Simulation summary

At the TASK level, CdHgSeTe (space group Pmm2) shows a theoretical E_gap of 0.6 eV.
At the M08-HX level, BaO (space group P6_3/mmc) shows a theoretical E_gap of 4.9 eV. As measured, BaO (Fm-3m) has a band gap of 3.95 eV.